First-principles data

Ru4Mo3Ti (space group Cmmm); r2SCAN+rVV10 (remark: doubtful: it includes the strain energy of another functional's geometry); formation enthalpy: -0.2 eV/atom
NiRu (space group R-3m), +1.5% biaxial strain in the (0001) plane; GGA-PBE; out-of-plane strain normal to (0001): -0.875 %
Ru7Rh (space group Amm2), +2.4% shear strain between [001] and [100]; r²SCAN; N(E) within ~0.2 eV of E_F: 0.823 states/eV per atom; energy difference ΔE with respect to the unstrained lattice: 4.548 meV/atom; shear component of the stress tensor: 4.519 GPa
Al2GaScN4 (space group P-42m); HSE; calculated smallest valence-to-conduction band gap at the same k-point: 4.726 eV
FeSn2H6 (space group Fm-3m); revPBE; average volume per atom: 11 A^3/atom
KTaO3 (space group Pm-3m), -1% biaxial strain in the (001) plane; PET-OMat-S (machine-learned potential) (remark: without LO-TO splitting); ω_max(Γ): 541 1/cm [observed: unstrained KTaO3 (cubic perovskite, Pm-3m): highest zone-centre phonon 838 cm⁻¹ (295 K, infrared reflectance)]
HMnSe2 (space group Cmcm); PET-OMat-S (machine-learned potential); bulk elastic modulus: 40 GPa
Ru2NbTa (space group P4/mmm), +1.6% biaxial strain in the (001) plane; optB88-vdW; average volume per atom: 16 A^3/atom
α-NaS (space group P-62m); GGA-PBE; average volume per atom: 23 A^3/atom [observed: NaS (R-3m): volume 26.23 Å³/atom (diffraction)]
Ni2PCl (space group P3m1); GGA-PBEsol; average volume per atom: 15 A^3/atom
SiGe (space group P-3m1), -3% uniaxial strain along [0001]; GGA-PBEsol; average lateral strain: 0.520 %
GeSi3O8 (space group Cmmm), -2.25% uniaxial strain along [010], other dimensions held; HSE06+D3(BJ); calculated band gap E_g: 5.9 eV
MoW3O12 (space group I4mm), +1% biaxial strain in the (001) plane; GGA-PBEsol; average volume per atom: 14 A^3/atom
WZrN2 (space group P-6), -1.5% biaxial strain in the (10-10) plane, other dimensions held; GGA-PBE; mean nearest-neighbour (NN) spacing: 2.088 Å; shortest center-to-vertex distance in the N coordination polyhedron: 1.998 Å; longest N–X distance (X = first-shell neighbor): 2.240 Å
BiAg6SbSe6 (space group R3); TPSS; m_h* (harmonic average over directions): 0.481 mₑ
BiLa2F2Cl (space group P4mm); GGA-PBE; average volume per atom: 23 A^3/atom
SnSSe (space group P3m1), +0.8% biaxial strain in the (0001) plane; PBEsol+D3; calculated smallest valence-to-conduction band gap at the same k-point: 0.745 eV
WSeTe (space group P-6m2), +3% biaxial strain in the (0001) plane; PBE+D3(BJ); calculated band gap E_g: 0.3 eV
H2SeO4 (space group P212121); r2SCAN+rVV10; electron effective mass: 0.61 mₑ
Pb2ZnO3, sheet; r2SCAN+rVV10; EA: 2.0 eV
TiTa2CN2 (space group Cm); SevenNet-l3i5 (machine-learned potential); modulus of rigidity (Hill average): 104.0 GPa; Young's modulus (Voigt–Reuss–Hill average): 270.9 GPa
CuBC (space group P-6m2); DFT-LDA; N(E) within ~0.2 eV of E_F: 0.150 states/eV per atom
CdCr3O7 (space group R-3); PBE+U; max. atomic spin moment m_s: 2.240 Bohr magnetons
Cd3S2Te (space group I-4m2); GGA-PBE; calculated band gap E_g: 0.5 eV